Simulation summary

At the r²SCAN+D4 level, GaGeHgLi₂Sb [P3m1] shows a B_0 of 50 GPa. At the r2SCAN level, PbZrF8 [I-4m2] (remark: the crystal is unstable) shows an energy cost of F₂ loss of 1.63 eV per molecule. At the r²SCAN+rVV10 level, BiSb₂Se₅ [C2/m] (spin-unpolarized) shows a formation energy from the elements of -0.29 eV per atom. According to r²SCAN+rVV10, F₄O₄OsScTl₄ [Cmmm] has an average volume per atom of 16.6 Å³ per atom. At the r2SCAN level, WBe2C2 [P-3m1] shows a net magnetic moment μ of 0.00 μ_B/atom. At the r²SCAN+rVV10 level, Ag₃Bi₃NiSc [P3m1] shows an average volume per atom of 22.7 Å³ per atom. According to r2SCAN, BCuS₂ [P1̄] has a formation energy from the elements of -0.39 eV per atom. According to r²SCAN+U, AlB₂MoO₆ [R32] has a maximum magnetic moment on an individual atom of 1.79 μB, a saturation magnetisation μ_0M_s of 0.00 T and a ferromagnetic stabilization energy relative to the lowest competing magnetic order of -9 meV per magnetic atom. At the r²SCAN+rVV10 level, BiGeO₇Ru [C222₁] shows a volumetric mass density of 6.24 g/cm³, a decomposition energy (negative if stable) of 81 meV atom⁻¹ and an E_coh per atom of 4.57 eV per atom. At the r2SCAN level, BaCu4N2 [P-1] (no spin) shows an average volume per atom of 15.2 Å³ per atom. At the PBEsol level, the (10-11) surface of Ti2Fe2GaC3 [P63/mmc] (no spin) shows a γ_surf of 2.31 J m⁻². According to r2SCAN, hcp Sr [P6₃/mmc] has an average volume per atom of 57.1 Å³ per atom. When Sr (Fm-3m) is measured, the volume is 56.32 Å³/atom (diffraction). At the r2SCAN level, GeNb₇ [Pmna] shows a volumetric mass density of 8.48 g/cm³, a decomposition energy (negative if stable) of 5 meV atom⁻¹, an E_coh per atom of 6.30 eV per atom and a DOS at E_F of 0.87 per eV per atom. At the r2SCAN level, Hf3IrC2 [P63/mmc] shows an average volume per atom of 14.4 Å³ per atom. At the r2SCAN level, In₄NaO₁₄Ru₃ [C2] shows a maximum magnetic moment on an individual atom of 1.26 μB, a saturation magnetisation μ_0M_s of 0.00 T and a ferromagnetic stabilization energy relative to the lowest competing magnetic order of -194 meV per magnetic atom. At the r²SCAN+rVV10 level, S₅TaY₂ [P1̄] shows a volumetric mass density of 5.22 g/cm³, a decomposition energy (negative if stable) of 73 meV atom⁻¹ and an E_coh per atom of 5.95 eV per atom.